Computed values

CaIrGaSn (space group Cmc21) by MS-PBEl → average DOS within approximately ±0.4 eV of the Fermi level 0.433 states/eV per atom
alpha-cristobalite GeO2 (space group P41212), Ag substituting for Ge, 1 in 8 by DFT-PBEsol → substitutional energy 7.51 eV
NbCrN (space group P4/nmm) by HSE12s → average DOS within approximately ±0.4 eV of the Fermi level 0.319 states/eV per atom
monoclinic K2H2FeOF5 (space group C2/c, #15), Cs dopant on a K site, 1 of 8 replaced by TM (remark: doubtful: it includes the strain energy of another functional's geometry) → substitutional energy 0.04 eV
BaAu2InSn, (100) thin film, thickness of about 9 Å, with substitution of the outermost Au by Pd by DFT (LDA) → electron work function 3.52 eV
C40 VSi2 (space group P6222, #180) by SCAN (remark: doubtful: it includes the strain energy of another functional's geometry) → E_form -0.43 eV atom⁻¹; vs experiment: formation enthalpy -122 kJ/mol (298 K, Knudsen effusion mass spectrometry)
CaTlTeI, S dopant on an I site in a sheet, 1 of 9 replaced by DFT-PBEsol → substitutional energy 1.77 eV
tetragonal PtSi (space group I4/mcm, #140) by DFT-PBEsol → E_form -0.59 eV atom⁻¹; vs experiment: PtSi (Pnma): formation enthalpy -120 kJ/mol (298.15 K)